Calculated properties

Crystal & Symmetry & System & Functional & Result & experiment \\
\hline
MgAg2SiSe4 & I-4 & - & HISS & second-order elastic constant C13 46.08 GPa; second-order elastic constant C33 65.50 GPa; second-order elastic constant C44 22.09 GPa; Poisson's ratio (Voigt–Reuss–Hill average) 0.357; longitudinal wave speed c_L in a polycrystal 3.945 km/s; aggregate shear-wave velocity V_S 1.859 km/s & - \\
K2Ga2S2TeSe & Pm & - & r²SCAN & hole effective mass (harmonic mean over directions) 0.916 m₀ & - \\
CdZn5Te6 & Pmm2 & - & PET-OMAD-S (machine-learned potential) & lattice thermal conductivity at room temperature, averaged over x, y and z 7.591 W/(m K); κ_l,avg (300 K, no isotope scattering) 7.786 W/(m K) & - \\
Sc2GaAl2N5 & I-4m2 & - & PET-OMAD-S+D3(BJ) (machine-learned potential) & second-order elastic constant C44 61.09 GPa; Poisson's ratio (Voigt–Reuss–Hill average) 0.346; longitudinal wave speed c_L in a polycrystal 8.003 km/s; aggregate shear-wave velocity V_S 3.880 km/s; Debye characteristic temperature from elastic data 569.4 K & - \\
Hf2NiAl & Pmm2 & - & PET-OMat-S (machine-learned potential) & volume 17.6 Å3/atom & - \\
NaLiMgSe2 & I-4m2 & - & TM & formation energy from the elements -1.16 eV/atom & - \\
lanthanum dititanate (La2Ti2O7) & C2/m & - & r2SCAN+D3(BJ)-ATM & volume 16.4 Å3/atom & La2Ti2O7 (P21): volume = 12.65 Å³/atom (diffraction) \\
ordered Sc0.2Al0.8N & I4/m & - & GGA-PBEsol & volume 8.9 Å3/atom & - \\
ZrSn2S3Se3 & P3m1 & (0001)-plane biaxial strain: -0.5% & r2SCAN+D3(BJ) & (0001) out-of-plane strain 0.313 % & - \\
LiNbO3-type zinc metatitanate & - & - & MACE-MPA-0 (machine-learned potential) & formation energy from the elements -2.51 eV/atom & ZnTiO3 (R-3): formation enthalpy = -309.1 kcal/mol (298 K) \\
ordered Ga0.25Al0.75N & Amm2 & (001)-plane biaxial strain: -0.5% & HLE17 & calculated energy band gap 3.89 eV & Ga0.25Al0.75N (alloy, wurtzite, P63mc): band gap = 5.25 eV (film, 300 K, deep-UV photoluminescence) \\
niningerite (magnesium sulphide) & - & - & GGA-PBEsol & volume 17.4 Å3/atom & volume = 17.61 Å³/atom (diffraction) \\
B2NP & I-42d & - & r²SCAN & min. optical phonon freq. at Γ (imag. as negative) 412.2 cm-1; lattice thermal conductivity at room temperature, averaged over x, y and z 180.8 W/(m K); phonon thermal conductivity κ_ph in the plane normal to c at room temperature 186.1 W/(m K); c-axis lattice thermal conductivity at room temperature 170.2 W/(m K); κ_l,avg (300 K, no isotope scattering) 195.1 W/(m K) & - \\
InAlPSb & P2221 & - & HSE & formation energy from the elements -0.32 eV/atom & - \\
BaReN3 & Cmcm & - & r²SCAN & D_calc 7.464 g cm⁻³; average nearest-neighbor distance 1.830 Å; lattice parameter along the a axis 4.232 Å; b-axis length 13.28 Å; c 5.787 Å; avg. NN distance at the Re site (4 neighbors) 1.896 Å & - \\
Ti2SnO6 & P-31m & - & HSE06+BSE & E_b^exc of the direct-exciton ground state 0.458 eV; refractive index n at 589 nm with electron-hole interaction 2.460 & - \\